AgPt₃ [C2/m, monoclinic]
functional: r2SCAN+D3(BJ)
average volume per atom: 15.4 Å³/atom
observed: AgPt3 (Pm-3m): volume 14.83 Å³/atom (diffraction)

GaLa₄Zn₃ [R3̄m, rhombohedral]
functional: HSE
remark: without LO-TO splitting
ω_max(Γ): 123 cm^-1

GaO₄V [I4₁/a, tetragonal]
functional: GGA-PBEsol
remark: without LO-TO splitting
ω_max(Γ): 846 cm^-1

Y2LuAuZn2 [P-3m1]
functional: r²SCAN
average volume per atom: 22.2 Å³/atom